Computed values

GaAlTiO$_5$ (space group Amm2)
functional: DFT (r2SCAN)
remark: without LO-TO splitting
top zone-centre optical mode: 868 cm-1

AlBP2 (space group I-42d)
functional: DFT (r2SCAN)
shear modulus μ: 85 GPa
Young's modulus: 206 GPa

YScSe$_2$ (space group R-3m)
functional: DFT (PBEsol)
bulk elastic modulus: 89 GPa

Co$_2$Ti$_{10}$N$_5$TeI$_2$ (space group P-4m2)
functional: DFT (r2SCAN)
remark: the magnetic order is undecided
maximum local moment m$_{max}$: 1.63 Bohr magnetons
J$_s$: 0.04 T
unsigned degree of spin polarisation at E$_F$: 12 %

NaMoO$_2$ (space group P6$_3$mc)
functional: r2SCAN+U
mass density: 5.29 g cm⁻³
energy relative to competing phases: 41 meV/atom

HgZnTe2 (space group R3m)
functional: hybrid DFT (HSE06)
calculated smallest direct gap: 0.77 eV
mass density: 6.74 g cm⁻³
energy relative to competing phases: 19 meV/atom

Pt$_4$Ge$_3$SiTe$_4$ (space group R3)
functional: r2SCAN+rVV10
volume per atom: 20.3 Å³ per atom

MgGeN$_2$ (magnesium germanium nitride) (space group I-42d), (110) surface plane
functional: DFT (r2SCAN)
surface energy γ: 1.94 J/m2

monoclinic arsenic triselenide (space group P2$_1$/c)
functional: r2SCAN+rVV10
r2SCAN Boltzmann-transport lattice thermal conductivity κ$_l$ along the best-conducting direction at 300 K: 3.29 W m⁻¹ K⁻¹

α-alumina
functional: hybrid DFT (HSE06)
volume per atom: 8.5 Å³ per atom
lab value: volume 8.49 Å³/atom (298 K, diffraction)

InGa$_2$N$_3$ (space group Cmc2$_1$), temperature: 300, mass of: In, mass: 69.7
functional: Boltzmann equation in r2SCAN+rVV10, with In's mass set to 69.7
orientation-averaged phonon thermal conductivity at 300 K from the Boltzmann transport equation using r²SCAN and a modified mass for one element: 106.34 W m⁻¹ K⁻¹
phonon thermal conductivity κ$_{ph}$ in the highest-κ direction at 300 K, from the Boltzmann equation with r2SCAN and a modified mass for one element: 110.37 W m⁻¹ K⁻¹
lattice thermal conductivity along the least conductive direction at 300 K (BTE, r2SCAN, one element's atomic mass modified): 102.81 W m⁻¹ K⁻¹
lattice thermal conductivity anisotropy κ$_{max}$/κ$_{min}$ at 300 K with one element's mass changed (BTE, r2SCAN): 1.07
r2SCAN BTE isotope-pure κ$_{ph}$ at T = 300 K, averaged over directions, with one element assigned a different mass: 115.29 W m⁻¹ K⁻¹
mean phonon Γ/ω at 300 K (r2SCAN BTE, atomic mass of one species altered): 0.26 %

LaB (space group Cmcm), spin-orbit: if heavy
functional: r2SCAN with the coupling to phonons
γ (r2SCAN, with SOC correction if any): 5.77 mJ/(mol K²)